Computed values

PtInAl in No. 216, (110) surface, 8.8 Å film | DFT-PBE (remark: doubtful) | density of states within about 0.2 eV of the Fermi level 0.439 states/eV per atom
TiTaO4 in No. 51 | DFT-PBEsol | formation energy -2.81 eV per atom
bismuth(III) telluride in No. 166, ultrathin sheet, 1 layer | DFT (LDA) | ionization potential 5.57 eV [observed: Bi2Te3 (R-3m): ionisation energy = 5.3 eV (photoemission threshold)]
Ge2SiC in P3m1, Ga substituting for Ge (next to 1 C), 1 in 18 | DFT-PBE | density of states within about 0.4 eV of the Fermi level 0.165 states/eV per atom
B2 nickel monoaluminide in No. 221, (110) surface, 16.2 Å film | optB86b-vdW | work function 4.91 eV [observed: work function = 4.8 eV (single crystal, (110) face)]
alpha-tungsten diphosphide, (100) surface, 7.4 Å film | DFT-PBEsol | work function 4.74 eV
Ge4Si in No. 119, Va_Ge^0 (site 1 of 5), 50-atom cell | optB88-vdW | calculated gap between filled and empty levels 0.000 eV
L21 LaCu2In, Pt_Cu, 1 in 16 | DFT-PBEsol | substitution energy -0.87 eV